Compound, Space group, System, expt., Method, Remark, Result
SrMg2O3, Immm, interstitial Au, -, "r2SCAN, against HSE06's band edges", -, "donor ionization energy ΔED from the conduction band edge 1.34 eV; energy of the defect's acceptor level (E_VBM = 0) 3.64 eV; ionization energy of the deepest defect level, measured from the nearer band edge 1.34 eV"
BaY2MgO5, Pnma, -, -, r2SCAN+rVV10, -, total magnetic moment per atom 0.00 Bohr magnetons per atom
Cs2In2Sb3, "P21/c, no. 14", chlorine interstitial (Cl_{i}), -, "r2SCAN+rVV10, against HSE06's band edges", -, "donor ionization energy ΔED from the conduction band edge 1.24 eV; energy of the defect's acceptor level (E_VBM = 0) 0.23 eV; ionization energy of the deepest defect level, measured from the nearer band edge 0.23 eV"
RuTa3S6, "P6322, no. 182", no spin, -, r2SCAN+rVV10, -, ρ 8.21 g/cm3; cohesive energy per atom 6.18 eV per atom; density of states at the Fermi energy 0.349 per eV per atom
Au2TlBi2, "C2/m, no. 12", (100)-oriented surface, -, r2SCAN+rVV10, -, work function Φ 3.92 eV
MnCoGa, P-3m1, (01-12) surface, -, DFT (r2SCAN), -, work function Φ 4.58 eV
BaP2, "P21/c, no. 14", -, -, DFT (r2SCAN), -, atomic volume 27.2 Å³/atom
Gd3ScTa12O36, "Cm, no. 8", -, -, hybrid DFT (HSE06), -, calculated band gap 4.90 eV
ZnSc6S4, Cmcm, -, -, DFT (r2SCAN), -, ΔHf -1.63 eV per atom
Na3ErV2O8, "P21/c, no. 14", -, -, DFT (r2SCAN), -, atomic volume 13.5 Å³/atom
Mn6Ni16Si7 G-phase, -, -, volume 11.96 Å³/atom (diffraction), DFT (r2SCAN), -, atomic volume 11.6 Å³/atom
AcAu3Ge, I4mm, (112) surface, -, DFT (r2SCAN), "on the Ge side of (112), O next to Ac, H to Ge", r2SCAN final-state (FS) energy of H2O split into neighbouring adsorbates -1.22 eV
Ba2MnGe2O7, "P-421m, no. 113", -, -, "HSE06 (on a learned potential's structures, which DFT didn't relax again where its forces were small, with any size correction from that potential's own relaxations, and in HSE06's lattice)", -, HSE06 migration barrier of interstitial Cu along the lowest-energy path 0.83 eV
La2CdO2Se2, "P42/nmc, no. 137", -, "band gap 3.3 eV (tetragonal, approximate)", hybrid DFT (HSE06), -, calculated band gap 3.10 eV
Mg4ZnO5, C2/m, -, -, r2SCAN+rVV10, -, atomic volume 9.3 Å³/atom
beta-GaO(OH), Pmn21, -, "GaO(OH) (α, Pnma): optical gap 5.27 eV (direct allowed transition, sol-gel dip-coated film on quartz, UV-VIS absorption)", G₀W₀@r2SCAN, -, calculated G₀W₀ gap 6.13 eV
Sc4GeSe3, Pm-3m, -, -, HSE06 with spin-orbit coupling, -, calculated band gap 0.00 eV
Zr6ON2, "Pnnm, no. 58", -, -, r2SCAN+rVV10, -, ρ 6.83 g/cm3; energy relative to competing phases 36 meV atom⁻¹; cohesive energy per atom 6.97 eV per atom; density of states at the Fermi energy 0.70 per eV per atom
NbSe5, "Cmcm, no. 63", -, -, rev-vdW-DF2, -, ΔHf -0.42 eV per atom
Ti2Si, I4/mcm, (111) surface, -, DFT (r2SCAN), -, work function Φ 3.92 eV
BaTi6O13, "P-1, no. 2", palladium atom occupying a titanium lattice site (PdTi), -, "r2SCAN, against HSE06's band edges", -, "donor ionization energy ΔED from the conduction band edge 3.54 eV; energy of the defect's acceptor level (E_VBM = 0) 2.69 eV; ionization energy of the deepest defect level, measured from the nearer band edge 1.62 eV"
Ga2Te3, "Cc, no. 9", (13-3)-oriented surface, -, r2SCAN+rVV10, -, specific surface energy 0.49 J m⁻²
Zr3SiN, "Cmcm, no. 63", -, -, r2SCAN+rVV10, -, total magnetic moment per atom 0.00 Bohr magnetons per atom
CaCoGeO4, Pnma, -, -, r2SCAN+U, -, modulus of rigidity (G) 48 GPa; modulus of elasticity 125 GPa